Calculated properties

Compound; Space group; Case; Method; Remark; Result; experiment
trigonal ordered MoS₁.₂₅Se₀.₇₅; P3m1; -; HSE06@PBE; -; "computed largest eigenvalue gap in the neighborhood of the Fermi level 0.836 eV; computed HOMO-LUMO gap 0.836 eV"; -
rhombohedral ordered MgS₀.₅Se₀.₅; R3m; -; LDA; -; "computed largest eigenvalue gap in the neighborhood of the Fermi level 2.549 eV; computed HOMO-LUMO gap 2.549 eV"; -
trigonal BaMg₂Bi₂; P3̄m1; under +1.5% of biaxial strain in the (0001) plane; AM05; -; "computed largest eigenvalue gap in the neighborhood of the Fermi level 0.333 eV; computed HOMO-LUMO gap 0.333 eV"; -
Cd2SeTe; Cm; -; HSE; -; "computed largest eigenvalue gap in the neighborhood of the Fermi level 1.199 eV; computed HOMO-LUMO gap 1.199 eV"; -
rock-salt PbTe; Fm-3m; neutral Pb interstitial, 32-atom cell; GGA-PBEsol; -; "computed largest eigenvalue gap in the neighborhood of the Fermi level 0.434 eV; computed HOMO-LUMO gap 0.000 eV"; undoped PbTe (Fm-3m): band gap = 0.3 eV (298 K)
trigonal lithium aluminum disulfide (LiAlS₂); P3m1; neutral vacancy on the Al sublattice, 36-atom cell; revPBE+D3(BJ); -; "computed largest eigenvalue gap in the neighborhood of the Fermi level 1.530 eV; computed HOMO-LUMO gap 0.569 eV"; -
tetragonal Pb₂MoWO₈; I4̄; neutral H interstitial, 24-atom cell; GGA-PBEsol; -; "computed largest eigenvalue gap in the neighborhood of the Fermi level 1.962 eV; computed HOMO-LUMO gap 0.371 eV"; -
trigonal Al₄TeSeS₂; P3m1; Sn incorporated on the Al sublattice (site 3 of 4), 1 in 16; PBEsol+D3(BJ); -; "computed largest eigenvalue gap in the neighborhood of the Fermi level 0.292 eV; computed HOMO-LUMO gap 0.000 eV"; -
4H-zinc sulphide; P6₃mc; Cd incorporated on the Zn sublattice (site 1 of 2), 1 in 16; HSE; -; "computed largest eigenvalue gap in the neighborhood of the Fermi level 3.162 eV; computed HOMO-LUMO gap 3.162 eV"; undoped ZnS (4H, P63mc): band gap = 3.85 eV
trigonal InGa₃P₃As; P3m1; -; HSE06@PBE; -; "computed largest eigenvalue gap in the neighborhood of the Fermi level 1.310 eV; computed HOMO-LUMO gap 1.310 eV"; -
trigonal ordered W₀.₅Mo₀.₅Se₂; P3̄m1; Nb incorporated on the W sublattice, 16.7% Nb; PBE+D3(BJ); -; "computed largest eigenvalue gap in the neighborhood of the Fermi level 0.365 eV; computed HOMO-LUMO gap 0.000 eV"; W0.5Mo0.5Se2 (monolayer, P63/mmc): optical gap = 1.57 eV (monolayer, 300 K, photoluminescence)
tetragonal HfZr₂TiO₈; I4̄; neutral Hf on the Zr site (4-fold site), 24-atom cell; TPSS; -; "computed largest eigenvalue gap in the neighborhood of the Fermi level 3.476 eV; computed HOMO-LUMO gap 3.476 eV"; -
cubic LiAg₃I₄; P4̄3m; -; GGA-PBEsol; -; "computed largest eigenvalue gap in the neighborhood of the Fermi level 1.809 eV; computed HOMO-LUMO gap 1.809 eV"; -
monoclinic TlInP₂S₇; C2; neutral S self-interstitial, 33-atom cell; HSE03; doubtful: the step to a band edge, which was taken from another method's bands, may not hold here; "computed largest eigenvalue gap in the neighborhood of the Fermi level 2.638 eV; computed HOMO-LUMO gap 2.638 eV"; -
spinel ZIS; -; neutral vacancy on the S sublattice, 28-atom cell; HSE06@PBE; -; "computed largest eigenvalue gap in the neighborhood of the Fermi level 1.344 eV; computed HOMO-LUMO gap 1.344 eV"; undoped ZnIn2S4 (Fd-3m): band gap = 2.0 eV (powder, UV-vis absorption edge)
Pb2AlTaO6; P4/mmm; Ru substituting for Ta, 1 in 4; GGA-PBE; doubtful; computed largest eigenvalue gap in the neighborhood of the Fermi level 1.062 eV; -
Al6P3As2Sb; C2; neutral P-on-As antisite, 36-atom cell; revPBE+D3(BJ); -; "computed largest eigenvalue gap in the neighborhood of the Fermi level 1.121 eV; computed HOMO-LUMO gap 1.121 eV"; -
trigonal Ba₂SrO₃; P3̄m1; -; LAK; -; "computed largest eigenvalue gap in the neighborhood of the Fermi level 2.852 eV; computed HOMO-LUMO gap 2.852 eV"; -
tetragonal ordered AlAs₀.₅Sb₀.₅; P4̄m2; S incorporated on the As sublattice, 1 in 8; GGA-PBEsol; -; "computed largest eigenvalue gap in the neighborhood of the Fermi level 0.488 eV; computed HOMO-LUMO gap 0.000 eV"; -
rhombohedral InAlO₃; R3c; Si incorporated on the Al sublattice, 1 in 8; GGA-PBEsol; -; "computed largest eigenvalue gap in the neighborhood of the Fermi level 2.186 eV; computed HOMO-LUMO gap 0.000 eV"; -
rhombohedral ordered Ca₀.₅Sr₀.₅F₂; R3̄m; -; GGA-PBE; -; "computed largest eigenvalue gap in the neighborhood of the Fermi level 7.035 eV; computed HOMO-LUMO gap 7.035 eV"; -
rhombohedral BiSb₃Se₆; R3m; P incorporated on the Se sublattice (site 3 of 6), 16.7% P; PBE+D3; -; "computed largest eigenvalue gap in the neighborhood of the Fermi level 0.282 eV; computed HOMO-LUMO gap 0.000 eV"; -
monoclinic ordered Ge₀.₅Si₀.₅O₂; P2₁; neutral Ge on the Si site, 24-atom cell; HSEsol; -; "computed largest eigenvalue gap in the neighborhood of the Fermi level 5.791 eV; computed HOMO-LUMO gap 5.791 eV"; -
triclinic SnGe₃Si₈; P1; -; HSE06@PBE; -; "computed largest eigenvalue gap in the neighborhood of the Fermi level 0.717 eV; computed HOMO-LUMO gap 0.717 eV"; -
tetragonal Ga₂S₂Te; I4₁md; -; PBE+D3(BJ); -; "computed largest eigenvalue gap in the neighborhood of the Fermi level 1.918 eV; computed HOMO-LUMO gap 1.918 eV"; -
orthorhombic MnNiF₄; Cmmm; Bi incorporated on the Ni sublattice, 1 in 4; LDA; -; "computed largest eigenvalue gap in the neighborhood of the Fermi level 0.434 eV; computed HOMO-LUMO gap 0.000 eV"; -
ilmenite NiTiO3; R-3; -; HSE; not the ground state; "computed largest eigenvalue gap in the neighborhood of the Fermi level 3.924 eV; computed HOMO-LUMO gap 3.924 eV; max. atomic spin moment ms 1.690 μB"; ordered moment = 2.25 μB (ilmenite, for Ni)
Tl3Al3P3SbAs2; P31m; neutral As-on-Tl antisite (next to 1 As and 3 P), 36-atom cell; LDA; -; "computed largest eigenvalue gap in the neighborhood of the Fermi level 0.310 eV; computed HOMO-LUMO gap 0.310 eV"; -
InAlP2; Pmc21; neutral Al-on-In antisite, 32-atom cell; PBE0@PBE; -; "computed largest eigenvalue gap in the neighborhood of the Fermi level 2.881 eV; computed HOMO-LUMO gap 2.881 eV"; In0.5Al0.5P (zincblende random alloy, F-43m): smallest direct gap = 2.6 eV (film, low-temperature optical absorption)
monoclinic ordered Si₀.₅Ge₀.₅; Cm; neutral Si on the Ge site (site 1 of 5), 30-atom cell; GFN1-xTB (tight binding); -; "computed largest eigenvalue gap in the neighborhood of the Fermi level 0.389 eV; computed HOMO-LUMO gap 0.389 eV"; Si0.5Ge0.5 (alloy, amorphous): optical gap = 1.45 eV (film, hydrogenated a-Si,Ge:H, about 50 at.% Ge, glow discharge, Tauc plot)
hafnium nitride chloride (HfNCl); -; Nb incorporated on the Hf sublattice in a sheet, 1 in 8; HSE; -; "computed largest eigenvalue gap in the neighborhood of the Fermi level 2.721 eV; computed HOMO-LUMO gap 0.000 eV"; -
monoclinic Ge₅Si; Cm; neutral Si on the Ge site (site 3 of 5), under +1.5% of biaxial strain in the (11-20) plane ({110} on the underlying cubic axes), 24-atom cell; HSE; doubtful: the step to a band edge, which was taken from another method's bands, may not hold here; "computed largest eigenvalue gap in the neighborhood of the Fermi level 0.428 eV; computed HOMO-LUMO gap 0.428 eV"; -